DFT results

| compound | symmetry | method | volume [Å³ per atom] | measured |
|---|---|---|---|---|
| YRhSb | No. 216 | r²SCAN | 23.1 | - |
| Sr₂BN₂F | No. 62 | r²SCAN | 16.4 | volume 16.40 Å³/atom (diffraction) |
| cubic perovskite CsMgCl₃ | - | r²SCAN+rVV10 | 25.6 | - |
| LiPt₂Al | No. 225 | GGA-PBE | 13.6 | - |
| ErYIr₂ | No. 225 | r²SCAN | 19.6 | - |
| CsZrRh₅As₂ | No. 123 | GGA-PBE | 20.5 | - |
| Sr₂NiNbO₆ | No. 148 | r²SCAN | 12.0 | - |
| KBiTe₂ | No. 166 | r²SCAN | 37.2 | - |
| Ba3NiRh | P-6m2 | r²SCAN+rVV10 | 38.4 | - |
| TcAl₆ | No. 63 | r²SCAN | 15.9 | - |
| Li₅O₂(OH) | No. 2 | r²SCAN | 8.0 | - |
| Fe2P-type Pt₂Ge | No. 189 | r²SCAN | 15.5 | - |
| ScIr₄In₄ | No. 119 | r²SCAN | 18.1 | - |
| PbHgF₄ | No. 70 | r²SCAN | 15.7 | - |
| anatase TiO₂ | No. 141 | r²SCAN | 11.4 | volume 11.35 Å³/atom (298 K, diffraction) |
| Ti₃Rh₂In₃ | No. 189 | r²SCAN+rVV10 | 17.4 | - |